half-Heusler HfPtGe, +0.8% uniaxial strain along [001] / DFT-PBEsol / bulk modulus 163 GPa
rock salt lanthanum monotelluride / DFT-PBEsol / bulk modulus 62 GPa; vs experiment: bulk modulus 60.6 GPa
galena (lead monosulfide) (Fm3̄m) / DFT-PBEsol / bulk modulus 60 GPa; vs experiment: bulk modulus 51 GPa (alpha, rock salt (B1), angle-dispersive powder XRD in DAC)
LiYS₂ (R3̄m) / DFT-PBEsol / bulk modulus 53 GPa
CaPd₂As₂ (I4/mmm) / DFT-PBEsol / bulk modulus 101 GPa
fcc calcium metal / DFT-PBEsol / bulk modulus 18 GPa; vs experiment: bulk modulus 18.26 GPa
hexagonal LiO (P63/mmc) / PET-OMAD-S (machine-learned potential) / bulk modulus 77 GPa; vs experiment: bulk modulus 94.77 GPa (powder, synchrotron XRD in a diamond anvil cell to 57 GPa)
ScPbSe₂ (P4/mmm) / DFT-PBEsol / bulk modulus 66 GPa
In3P2N (I-4m2) / DFT-PBEsol / bulk modulus 82 GPa
palladium (Fm3̄m) / DFT-r2SCAN / bulk modulus 185 GPa; vs experiment: bulk modulus 180 GPa (fcc)
vacancy-ordered double perovskite rubidium hexabromopalladate(IV) (Fm3̄m) / DFT-PBEsol / bulk modulus 14 GPa
AlB2-type zirconium boride / DFT-PBEsol / bulk modulus 250 GPa; vs experiment: bulk modulus 215 GPa (AlB2 type)
Cu₄Br₃Cl (P4̄3m) / DFT-PBE / bulk modulus 43 GPa
MgGeN2 (P3m1) / DFT-r2SCAN / bulk modulus 149 GPa
Mo₃Ag (Pm3̄n) / PET-OMat-S (machine-learned potential) / bulk modulus 209 GPa
SrCaF₄ (P4/mmm) / PET-OMAD-S (machine-learned potential) / bulk modulus 78 GPa